HfZrNbN3 (space group Imm2) / DFT-PBEsol / E<sub>f</sub> -1.7 eV atom⁻¹
r-BN, 2D sheet, 2 monolayers / HSE06@PBE / computed lowest direct band-gap energy E<sub>dir</sub> 6.001 eV; vs experiment: BN (hexagonal (h-BN), P63/mmc): smallest direct gap = 6.45 eV (film, doped, 300 K, photocurrent excitation spectroscopy)
KInTe2 (space group I4/mcm), (101) surface, 8.3 Å film / DFT-PBE (remark: doubtful: it includes the strain energy of another functional's geometry) / surface formation energy 0.3 J m⁻²
C<sub>7</sub>Si<sub>5</sub> (space group No. 8) / DFT-r2SCAN / a 12.70 Å / b lattice parameter 2.769 Å / c 7.285 Å / ρ 2.959 g cm⁻³ / average nearest-neighbour interatomic distance 1.707 Å / cell angle beta (conventional cell) 100.3 degrees
O<sub>8</sub>ScTa<sub>2</sub>V (space group No. 44) / RPBE (remark: doubtful: it includes the strain energy of another functional's geometry) / E<sub>f</sub> -2.7 eV atom⁻¹
C<sub>3</sub>Si (space group No. 115) / DFT-PBEsol / V/N 8 A^3/atom
CaMgO<sub>4</sub> (space group No. 14) / DFT-PBE (remark: doubtful: it includes the strain energy of another functional's geometry) / E<sub>f</sub> -1.8 eV atom⁻¹
(1 1 0) Cu<sub>2</sub>Ni surface (space group No. 225), film thickness 5.6 Å / DFT-r2SCAN / surface formation energy 1.5 J m⁻²
CaF2 (space group Pnma), neutral Ca vacancy, 24-atom cell / DFT-PBE / total magnetic moment per cell 2 μB / highest spin magnetic moment among all atomic sites 0.264 μB
(0 0 1) ε-CoSi surface, film thickness 8.8 Å / DFT-r2SCAN (remark: doubtful: it includes the strain energy of another functional's geometry) / surface formation energy 2.1 J m⁻²
Al<sub>2</sub>Ga<sub>3</sub>N<sub>6</sub>Sc (space group No. 8) / DFT-r2SCAN / average bond length from Ga to its 4 closest atoms 1.960 Å
ordered In<sub>0.5</sub>Al<sub>0.5</sub>As<sub>0.75</sub>P<sub>0.25</sub> (space group No. 42), neutral As vacancy (V<sub>As</sub>) (site 2 of 2), 40-atom host supercell, chemical potentials taken from the elemental phases / PBE+D3 (remark: doubtful: it includes the strain energy of another functional's geometry) / formation energy E<sub>f</sub> 3.2 eV
(10-10) wurtzite BP surface, film thickness 11.1 Å / SevenNet-0+D3(BJ) (machine-learned potential) / surface formation energy 1.6 J m⁻²
(11-20) ordered Mg<sub>0.2</sub>Zn<sub>0.8</sub>S<sub>0.2</sub>Se<sub>0.8</sub> surface (space group No. 160), film thickness 8.1 Å / DFT-PBE / E<sub>vac</sub> − E<sub>VBM</sub> 5.9 eV
(11-20) rhombohedral GeTe surface, film thickness 22.9 Å / optB86b-vdW / E<sub>vac</sub> − E<sub>VBM</sub> 4.8 eV
(11-20) BaCO<sub>3</sub> surface (space group No. 160), film thickness 8.1 Å / PET-MAD-S 1.6 (machine-learned potential) / surface formation energy 0.6 J m⁻²